Computed values

Zr2InC (R3m) was studied in r2SCAN, where its lowest optical phonon at the zone centre (negative if imaginary) equals 81.28 cm⁻¹.
Within r2SCAN, Mo4AlSiN2 (P-6m2) (in the Ti4AlSiN2 lattice) is found to have a mean distance to the nearest neighbour of 2.268 Å and a mean distance from the Mo site to its 3 nearest neighbours of 2.145 Å.
LiBa2NbO6 (Fm-3m) was studied in MACE-MPA-0 (machine-learned potential), where its energy of formation equals -2.4 eV/atom.
CsCuO2 (Cmcm) was studied in r2SCAN, where its volume equals 22 Å³/atom. Measurements on it find a volume of 21.59 Å³/atom (diffraction).
Rh2PtSn (P4/mmm) was studied in r²SCAN+SOC, where its energy of formation equals -0.3 eV/atom.
Within M06-SX, A-type Y2O3 (P-3m1) (+1.5% uniaxial strain along [1-100]) is found to have a calculated band gap of 6.1 eV. As measured, unstrained Y2O3 (Ia-3) has a band gap of 5.6 eV (approximate value).
Within r2SCAN, InB3Sb4 (Cm) is found to have a lattice constant a of 13.09 Å, a lattice constant b of 3.889 Å, a lattice constant c of 6.952 Å, a density of 6.030 g/cm³, a mean distance to the nearest neighbour of 2.344 Å and a β of the conventional cell of 99.35 °.
Within PBEsol, CdAlAsSe (R3m) (remark: without LO-TO splitting) is found to have a top optical phonon of 339 cm-1.
Within PBEsol+U, ZnAl2Se4 (P-42m) (ε = +1.5% along [110], all other strain components zero) is found to have an energy relative to the unstrained cell of 1.634 meV/atom and a uniaxial stress, positive in tension of 1.469 GPa.
Within r2SCAN, LaO2 (C2/m) is found to have a density of 6.101 g/cm³, a mean distance to the nearest neighbour of 2.099 Å, a lattice constant a of 6.811 Å, a lattice constant b of 4.126 Å, a lattice constant c of 6.683 Å and a β of the conventional cell of 97.83 °.
Within LDA, AuAg (Pmma) is found to have a density of states within about 0.4 eV of the Fermi level of 0.278 states/eV per atom.
Within PBEsol, cinnabar (HgS) (P3221) is found to have a volume of 23 Å³/atom. In experiments on it, the volume is 23.55 Å³/atom (diffraction).
Within HSE06, Sc2ZrIn (Pmm2) is found to have a calculated band gap of 0.0 eV.
Within r2SCAN, Rb2LiOCl (P4/mmm) (remark: doubtful) is found to have a hole mass (harmonic mean over directions) of 1.653 m_e.
Within PBEsol, Ba4Y3LuO10 (Cm) is found to have a static permittivity of 18.
KHI2 (R-3m) was studied in optPBE-vdW, where its lowest optical phonon at the zone centre (negative if imaginary) equals 40.55 cm⁻¹.